Computed values

r²SCAN+rVV10 gives a neutral S monovacancy (V$_\text{S}$) in YSO [Cmce] (36-atom supercell, referenced to the pure elements) a ΔE$_f$ of 0.3 eV.

DFT (LDA) gives a (110)-oriented surface of RuNi$_2$Cu [P4/mmm] (3.6 Å thick film) a γ$_{surf}$ of 3.1 J/m2.

DFT-PBEsol gives a (110)-oriented film of MnPtCuAl (thickness: approx. 11 Å) a net magnetic moment μ of 1.0 μB per atom.

DFT-HSE06 predicts that substitutional Rh (Rh$_\text{Pt}$) in Pt (platinum) [I4/mmm] (1 out of 32) has an electronic density of states near the Fermi level (within about 0.4 eV) of 0.873 states/eV per atom.

DFT-PBEsol predicts that a neutral Y monovacancy (V$_\text{Y}$) in YCu$_4$Ga [Cmmm] (36-atom supercell) has an electronic density of states near the Fermi level (within about 0.4 eV) of 0.492 states/eV per atom.

DFT-HSE06 gives Cr$_3$Al$_4$ [I4/mmm] a net magnetic moment μ of 0.3 μB per atom.

BLYP gives a (110)-oriented surface of In$_3$Te [P4/mmm] (13.9 Å thick film) an electronic density of states near the Fermi level (within about 0.2 eV) of 0.353 states/eV per atom.

DFT-HSE06 predicts that Ag$_2$AlBS$_4$ [I$\bar{4}$] has a calculated maximum bandgap in the neighbourhood of the Fermi energy of 3.211 eV and a calculated energy gap between occupied and unoccupied states of 3.211 eV.

optB86b-vdW predicts that GaS (gallium monosulfide) [R$\bar{3}$m] has a calculated maximum bandgap in the neighbourhood of the Fermi energy of 1.558 eV and a calculated energy gap between occupied and unoccupied states of 1.558 eV. In the lab, GaS (3-layer polytype, R-3m) shows a band gap of 2.55 eV (film, room-temperature photoluminescence).

DFT-r2SCAN predicts that a (100)-oriented surface of ordered In$_{0.8}$Ga$_{0.2}$As [I$\bar{4}$m2] (6.4 Å thick film) has a γ$_{surf}$ of 0.6 J/m2.

r²SCAN+D3(BJ)-ATM predicts that Mg substituting for Ti in tetragonal SrTiO3 [I4/mcm] (1 in 8) has an energy of substitution of 6.5 eV.

DFT-HSE06 gives WAlO$_4$ [C2/m] a shortest interatomic contact of 1.886 Å.

HSEsol predicts that Sr replacing Yb (Sr$_\text{Yb}$) in MgYbGa$_4$ [P$\bar{6}$m2] (1 out of 6) (remark: doubtful) has an electronic density of states near the Fermi level (within about 0.4 eV) of 0.167 states/eV per atom.

DFT-r2SCAN predicts that double perovskite Sr$_2$CoNbO$_6$ [Fm$\bar{3}$m] has a length of lattice vector a of 7.770 Å.

DFT-HSE06 predicts that a neutral Ga vacancy (4-fold site) in Ba2Zn4Ga3Si [P-4m2] (30-atom cell, from the pure elements) (remark: doubtful: it includes the strain energy of another functional's geometry) has a ΔE$_f$ of 0.4 eV.

DFT-HSE06 gives a (010)-oriented surface of HgSn$_3$SbAs [P2$_1$/m] (8.2 Å thick film) (remark: doubtful: it includes the strain energy of another functional's geometry) a γ$_{surf}$ of 0.3 J/m2.

DFT-PBEsol predicts that V$_3$Fe$_2$ [P4/mmm] (remark: doubtful: two programs disagree under PBEsol) has a spin polarization P close to the Fermi level of 44.04 %.

DFT-r2SCAN predicts that Sr replacing Na (Sr$_\text{Na}$) in elpasolite Cs$_2$NaYbCl$_6$ (1 out of 4) has an energy of substitution of 1.2 eV.

DFT-PBEsol gives a (110)-oriented surface of CuBiSF$_2$ [Cmcm] (14.7 Å thick film) a calculated E$_g$ (direct) of 1.998 eV.

DFT-r2SCAN predicts that a neutral Bi monovacancy (V$_\text{Bi}$) (site 1 of 2) in Pd$_3$Bi [Pmma] (32-atom supercell) has an average outward relaxation of the first-neighbor shell around the defect of -0.062 Å and a greatest distance moved by any host atom of 0.114 Å.

AM05 gives Ru (elemental ruthenium) [R$\bar{3}$m] an electronic density of states near the Fermi level (within about 0.2 eV) of 0.861 states/eV per atom and a Fermi-surface average of v$_F$ of 5.421 10⁵ m/s.

DFT-r2SCAN predicts that a neutral Ti-on-Zr antisite defect (Ti$_\text{Zr}$) (site 2 of 2) in ordered Zr$_{0.5}$Ti$_{0.5}$N [P$\bar{3}$m1] (48-atom supercell) has an electronic density of states near the Fermi level (within about 0.4 eV) of 0.381 states/eV per atom.

DFT-r2SCAN gives Y$_3$ScAl$_4$ [Im$\bar{3}$m] a mass density of 3.894 g/cc, a mean NN distance of 3.074 Å, a length of lattice vector a of 7.100 Å, a mean interatomic distance between yttrium and its 8 nearest neighbouring atoms of 3.074 Å and a mean interatomic distance between scandium and its 8 nearest neighbouring atoms of 3.074 Å.

SCAN gives InGaAlAs$_3$ [P3m1] (remark: doubtful: it includes the strain energy of another functional's geometry) a formation enthalpy of -0.4 eV atom⁻¹.

r²SCAN+D3(BJ) gives Ta2MoWS3Se5 [Cm] a mass density of 7.689 g/cc, a mean NN distance of 2.480 Å, a length of lattice vector a of 26.04 Å, a b of 3.329 Å, a lattice parameter c of 5.778 Å and a lattice parameter β (conventional cell) of 102.4 °.

rVV10 predicts that CoS$_{26}$ [P1] has a length of lattice vector a of 8.651 Å, a b of 8.663 Å and a lattice parameter c of 8.753 Å.

DFT (LDA) gives a 2D sheet of ZrSnSe$_4$ [P2/c] (2 ML) an electron affinity (EA) of 5.8 eV.

DFT-r2SCAN predicts that the (110) surface of Cs2TcBr6 [Fm-3m] (3.7 Å film) has a mean NN distance of 2.755 Å, a slab thickness d between the centres of the outermost atoms of 3.583 Å and a shortest interatomic contact of 2.514 Å.

N12 gives Sn replacing As (Sn$_\text{As}$) in Tl$_2$BiAsTe$_4$ [P2/m] (1 out of 4) an energy of substitution of -0.6 eV.

DFT-HSE06 gives Sc$_2$Se$_2$Te [Immm] an atomic volume of 27 Å3/atom.

r²SCAN+D4 predicts that a (101)-oriented surface of AuCuIn$_4$ [P4/mmm] (3.7 Å thick film) (remark: doubtful) has an E$_{vac}$ − E$_F$ of 4.0 eV.

DFT (LDA) predicts that a (001)-oriented film of Ti$_3$In (~10 Å slab cut parallel to {10-10} of the hexagonal parent structure, with Tl occupying the outermost In sites) has an E$_{vac}$ − E$_F$ of 4.2 eV.